Calculated properties

Li<sub>2</sub>AgIn [F-43m, #216] was studied in AM05, where its average volume per atom equals 17.3 Å³/atom. In the lab, it shows a volume of 17.74 Å³/atom (diffraction). Hg2Mg2Se3Te [P-4m2] was studied in DFT (r2SCAN), where its computed direct band gap equals 0.601 eV. Within DFT-PBEsol, YIn2ScO6 [P1] is found to have an average volume per atom of 13.2 Å³/atom. ordered Sn<sub>0.375</sub>Si<sub>0.125</sub>Ge<sub>0.5</sub> [Pmm2, #25] (under an applied pressure of 1.5 GPa) was studied in DFT (LDA), where its DOS near E<sub>F</sub> (about ±0.2 eV) equals 0.083 states/eV per atom.